We ran GGA-PBE on a (10-11) film of Mg (about 11 Å thick, with Zn for the outermost Mg) and found that its calculated band-gap energy is 0.00 eV. When Zr4CN3 in R-3m, rhombohedral is calculated with AM05, the calculated band-gap energy is 0.00 eV. We ran GGA-PBE on the (11-20) surface of In5P4As in R3m (8.5 Å film) and found that its calculated band-gap energy is 1.12 eV. When Ga3AsSb2 (11-20) in P3m1, trigonal (6.4 Å film) is calculated with revPBE, the calculated band-gap energy is 0.29 eV. When a nanosheet of MoSTe is calculated with GGA-PBEsol, the calculated band-gap energy is 1.16 eV. We ran HSE06@PBE on Ag2Cd2AsPO8 in Amm2, orthorhombic and found that its calculated band-gap energy is 2.18 eV. When GaPt in C2, monoclinic is calculated with GGA-PBEsol, the calculated band-gap energy is 0.00 eV. Experimentally, GaPt (B20, P213) has a band gap of 0 eV (a metal, no gap). When a nanosheet of As4S3Se3 in Cm, monoclinic (3 layers) is calculated with PBEsol+D3(BJ), the calculated band-gap energy is 0.49 eV. Experiment gives bulk As4S3Se3 (amorphous) an optical gap of 2.0 eV. When GaInN2 in Cm, monoclinic is calculated with HSE06@PBE, the calculated band-gap energy is 1.66 eV. Experimentally, In0.5Ga0.5N (alloy, wurtzite, P63mc) has a band gap of 1.75 eV (film, 295 K, optical absorption). When 2H-silicon carbide (10-10) in P6_3mc, hexagonal (13.3 Å film, hydrogen-capped) is calculated with r²SCAN, the calculated band-gap energy is 2.99 eV. Measurements on bulk SiC (2H, P63mc) find a band gap of 3.2 eV. We ran DFT-LDA on a nanosheet of WNbSe4 in Pmn2_1, orthorhombic (1 layer) and found that its calculated band-gap energy is 0.00 eV. We ran HSE06@PBE on the (11-20) surface of Al2AsSb in R3m (10.6 Å film) and found that its calculated band-gap energy is 1.11 eV. We ran HSE06+D3(BJ) on cubic cesium lead iodide and found that its calculated band-gap energy is 1.86 eV. When cubic boron arsenide is calculated with GW (G₀W₀@PBEsol), the calculated band-gap energy is 1.80 eV. In experiments on BAs (F-43m), the band gap is 1.83 eV (zincblende, single crystal, UV-Vis transmission). We ran r2SCAN+D3(BJ) on beta-cesium chloride (001) (3.4 Å film) and found that its calculated band-gap energy is 5.22 eV. In experiments on bulk CsCl (CsCl type, Pm-3m), the band gap is 8.3 eV (mostly low-temperature values). When a nanosheet of Ge2SeTe in P2_1/m, monoclinic (1 layer) is calculated with HSE06@PBE, the calculated band-gap energy is 0.89 eV. When SeS2 in C2 is calculated with revPBE+D3(BJ), the calculated band-gap energy is 1.25 eV. We ran GW (G₀W₀@PBE) on BN in P-6m2 and found that its calculated band-gap energy is 6.06 eV. In experiments on BN (P-6m2), the optical gap is 6.04 eV (deep-UV cryogenic micro-photoluminescence of the exciton). We ran PBE+D3(BJ) on a nanosheet of GeAsSe in Pnna, orthorhombic (3 layers) and found that its calculated band-gap energy is 1.56 eV. When Zr2CSe (11-20) in R-3m, rhombohedral (3.5 Å film) is calculated with GGA-PBEsol, the calculated band-gap energy is 0.00 eV. As measured, bulk Zr2CSe (211 MAX phase, hexagonal, P63/mmc) has a band gap of 0 eV (metallic, no gap). When Zn2PdPt (110) in Pmmm, orthorhombic (6.6 Å film) is calculated with GGA-PBEsol, the calculated band-gap energy is 0.00 eV. When Al2In3BN6 in P31m, trigonal is calculated with HSE06@PBE, the calculated band-gap energy is 1.84 eV. We ran DFT-LDA on Ga2BP3 in Cc, monoclinic and found that its calculated band-gap energy is 0.95 eV. We ran HSE06@PBE on a nanosheet of tungsten sulfoselenide (WSeS) in P-3m1, trigonal (3 layers) and found that its calculated band-gap energy is 1.38 eV. Experimentally, WSeS (P3m1) has an optical gap of 1.84 eV (film, 1 layer, photoluminescence band centre). When Al4P3As (010) in Cm, monoclinic (7.9 Å film) is calculated with GGA-PBE, the calculated band-gap energy is 1.35 eV. We ran HSE06@PBE on rock-salt rubidium hydride (110) in Fm-3m, cubic (4.2 Å film) and found that its calculated band-gap energy is 3.20 eV. In experiments on bulk RbH (Fm-3m), the optical gap is 4.91 eV (at an unstated temperature, by optical transmission). When Al4YLa3O12 in Im-3m, cubic is calculated with GGA-PBEsol, the calculated band-gap energy is 3.20 eV. We ran r²SCAN on In2NAs (11-20) in R3m, rhombohedral (3.9 Å film) and found that its calculated band-gap energy is 1.62 eV. When W2S3Se in Pm, monoclinic is calculated with vdW-DF-cx, the calculated band-gap energy is 0.84 eV. We ran GGA-PBEsol on the (001) surface of CsI3 in Pnma (15.7 Å film) and found that its calculated band-gap energy is 1.79 eV. Experiment gives bulk CsI3 (Pnma) a band gap of 1.79 eV (single crystal). We ran GGA-PBE on Ag3KH2N2 in R3m, rhombohedral and found that its calculated band-gap energy is 0.00 eV. We ran revPBE+D3(BJ) on the (110) surface of InN in F-43m (5.3 Å film) and found that its calculated band-gap energy is 0.68 eV. As measured, bulk InN (zincblende, F-43m) has a band gap of 0.61 eV (direct).